First-principles data

Compound & Space group & Case & Method & Volume [Å³/atom] & observed \\
\hline
tetragonal ordered GaP$_{0.25}$As$_{0.25}$Sb$_{0.5}$ & No. 115 & - & rSCAN & 25.1 & - \\
trigonal ordered Al$_{0.5}$Ga$_{1.5}$NSb & No. 156 & - & hybrid DFT (HSE06) & 18.3 & - \\
Zn4BiTeSBr & I-4m2 & - & DFT (r2SCAN) & 23.3 & - \\
tetragonal CaPt$_2$B$_2$C & No. 139 & - & r2SCAN+rVV10 & 12.8 & - \\
RuPt3 & Pm-3m & - & DFT-LDA & 14.3 & - \\
orthorhombic thiophosphoryl trifluoride (PSF$_3$) & No. 31 & at 1.5 GPa & PBEsol+D3 & 15.1 & - \\
orthorhombic Ir$_3$Cu & No. 47 & - & HSE03 & 13.5 & - \\
fluorite-type barium dichloride & - & - & DFT (PBEsol) & 31.4 & volume 32.95 Å³/atom (diffraction) \\